Simulation summary

crystal  space group  case  measured  functional  remark  result
Au2SnSb2  R-3m, #166  -  -  GGA-PBEsol  -  heat of formation -0.1 eV atom⁻¹
B-V2O5  C2/c  +4.5% biaxial strain in the (010) plane  unstrained V2O5 (Pmmn): electronic permittivity = 4, refractive index = 2.42  HLE16  -  average high-frequency dielectric constant 8.174; n_∞ (orientational average) 2.859
Ge2BiInSe5  Cm, #8  -  -  HSE  -  average electron effective mass 0.80 mₑ
AgAl3Bi2Te2  P-4m2, #115  -  -  r²SCAN  without LO-TO splitting  maximum zone-center phonon frequency (no LO-TO splitting) 328 cm⁻¹
Ti5Al2  C2/m, #12  -  -  r²SCAN  -  heat of formation -0.3 eV atom⁻¹
ordered Mg0.5Cd0.25Zn0.25O  P-42m, #111  -  -  GGA-PBEsol  -  static ε_r 8
MgPd5  Cmmm, #65  -  -  r²SCAN  without LO-TO splitting  maximum zone-center phonon frequency (no LO-TO splitting) 259 cm⁻¹
CrF4  P21/c  -  -  HSE  -  maximum local spin moment 1.725 μ_B
L10 NiFe  P4/mmm, #123  (110)-plane biaxial strain: +1%  unstrained Fe0.5Ni0.5 (alloy, Fm-3m): ordered moment = 2.6 μB (for Fe, neutron diffraction and magnetometry)  vdW-DF2  -  DOS near E_F (about ±0.2 eV) 0.703 states/eV per atom; mean Fermi velocity ⟨v_F⟩ 4.183 10⁵ m/s; spin polarization ratio near the Fermi energy -49.37 %; maximum local spin moment 2.656 μ_B; strain energy E_s 1.181 meV atom⁻¹; average in-plane stress (tensile positive) 1.553 GPa
ordered AuGa0.25Al0.75  P4/mmm, #123  using the Rh4GaAl3 cell parameters  -  AM05  -  calculated band gap 0.0 eV
AlB2-type titanium diboride  P6/mmm, #191  uniaxial [11-20] strain of -2.25%  unstrained TiB2 (P6/mmm): volume = 8.55 Å³/atom (diffraction)  GGA-PBEsol  -  average volume per atom 8 A^3/atom
CsRbCdZrO4  I-4, #82  -  -  r2SCAN+D3(BJ)  -  static ε_r 12
MnP-type tungsten phosphide  -  +4.5% biaxial strain in (001), no Poisson relaxation  -  HSE  without LO-TO splitting  maximum zone-center phonon frequency (no LO-TO splitting) 390 cm⁻¹
ordered PbGe0.5Si3.5  Imm2, #44  -  -  GGA-PBEsol  -  calculated band gap 0.0 eV
CuMn2InTe4  I-42m, #121  -  -  B3LYP  -  calculated minimum direct band gap 2.049 eV; Hill shear modulus 16.74 GPa; Hill Young's modulus E_H 43.64 GPa; maximum local spin moment 4.547 μ_B; Poisson's ratio from the Hill-averaged bulk and shear moduli 0.304; longitudinal acoustic velocity (polycrystalline average) 3.434 km/s
Ba2AlSi  Amm2  -  -  HSE  -  DOS near E_F (about ±0.2 eV) 0.502 states/eV per atom; mean Fermi velocity ⟨v_F⟩ 3.737 10⁵ m/s
CuAgIn4Sn4  Amm2  -  -  GGA-PBEsol  -  average volume per atom 23 A^3/atom
TaNbCu3Ru3  P4mm, #99  -  -  PET-OMAD-S (machine-learned potential)  -  Hill shear modulus 77.04 GPa; Hill Young's modulus E_H 205.3 GPa; stiffness matrix element C11 277.0 GPa; stiffness matrix element C12 169.1 GPa; stiffness matrix element C13 178.1 GPa; stiffness matrix element C33 238.7 GPa
TaZr2CN2  Imm2  -  -  TM  -  heat of formation -1.4 eV atom⁻¹
Na2SnTeO6  R3, #146  -  -  DD-RSH-CAM  -  calculated minimum direct band gap 6.649 eV
WRu3  Pm-3m, #221  -  -  GGA-PBEsol  -  electron-phonon mass enhancement parameter λ 0.632; average distance an electron travels between collisions at room temperature 7.206 nm; lowest optical phonon frequency at Γ (imaginary shown as negative) 117.3 cm⁻¹
GaAl5Sb3As3  P3m1, #156  -  -  ωB97X  -  calculated band gap 4.7 eV
Ba2N2F  C2/c, #15  -  -  vdW-DF3-opt2  -  average volume per atom 20 A^3/atom
Y2ScInN4  P4/mmm  -1.5% biaxial strain in the (001) plane  -  r²SCAN  -  calculated minimum direct band gap 0.367 eV